Calculated properties

ordered YSb0.5P0.5 (P4/mmm, #123) | PBEsol | aggregate compressional wave velocity VP 5.050 km s⁻¹ | polycrystalline transverse sound velocity 2.944 km s⁻¹ | elastic Debye temperature θD 330.6 K
half-Heusler GeHfPt (F-43m, #216) | MACE-MPA-0 (machine-learned potential) | aggregate compressional wave velocity VP 4.301 km s⁻¹ | polycrystalline transverse sound velocity 2.038 km s⁻¹ | elastic Debye temperature θD 253.4 K
Ru4ScZr3 (Im-3m, #229) | PBEsol | aggregate compressional wave velocity VP 5.842 km s⁻¹ | polycrystalline transverse sound velocity 3.121 km s⁻¹ | elastic Debye temperature θD 406.7 K
ScTiN2 (P4/mmm) | PBEsol | aggregate compressional wave velocity VP 10.14 km s⁻¹ | polycrystalline transverse sound velocity 6.224 km s⁻¹ | elastic Debye temperature θD 944.5 K
Mo | PET-OMAD-S (machine-learned potential) | aggregate compressional wave velocity VP 6.060 km s⁻¹ | polycrystalline transverse sound velocity 2.981 km s⁻¹ | elastic Debye temperature θD 401.1 K [experiment: longitudinal speed of sound = 6.29 km/s (293 K), transverse speed of sound = 3.4 km/s (293 K), Debye temperature = 375 K (average value)]
TaV2B6 (R-3m) | PBEsol | aggregate compressional wave velocity VP 8.856 km s⁻¹ | polycrystalline transverse sound velocity 5.462 km s⁻¹ | elastic Debye temperature θD 889.7 K
AlBN2 (P3m1, #156), under biaxial strain of -1.2% in the (10-10) plane | PBEsol | aggregate compressional wave velocity VP 11.60 km s⁻¹ | polycrystalline transverse sound velocity 6.456 km s⁻¹ | elastic Debye temperature θD 1066 K
zinc-blende BP (F-43m), +1% uniaxial strain along [111] | PBEsol | aggregate compressional wave velocity VP 11.28 km s⁻¹ | polycrystalline transverse sound velocity 7.360 km s⁻¹ | elastic Debye temperature θD 1060 K [experiment: unstrained BP (F-43m): Debye temperature = 985 K]
FLi | LDA | aggregate compressional wave velocity VP 7.683 km s⁻¹ | polycrystalline transverse sound velocity 4.652 km s⁻¹ | elastic Debye temperature θD 782.6 K [experiment: longitudinal speed of sound = 7.323 km/s (isotropic speed), transverse speed of sound = 4.29 km/s (298 K), Debye temperature = 740 K (value at 0 K)]
antifluorite Rb2Se (Fm-3m, #225), under biaxial strain of +1.2% in the (001) plane | PBEsol | aggregate compressional wave velocity VP 2.698 km s⁻¹ | polycrystalline transverse sound velocity 1.463 km s⁻¹ | elastic Debye temperature θD 139.3 K
half-Heusler CdLiN (F-43m, #216) | PET-OMAD-S (machine-learned potential) | aggregate compressional wave velocity VP 4.741 km s⁻¹ | polycrystalline transverse sound velocity 2.261 km s⁻¹ | elastic Debye temperature θD 326.6 K
half-Heusler HfNiSi | PET-OMat-S (machine-learned potential) | aggregate compressional wave velocity VP 5.576 km s⁻¹ | polycrystalline transverse sound velocity 3.205 km s⁻¹ | elastic Debye temperature θD 420.6 K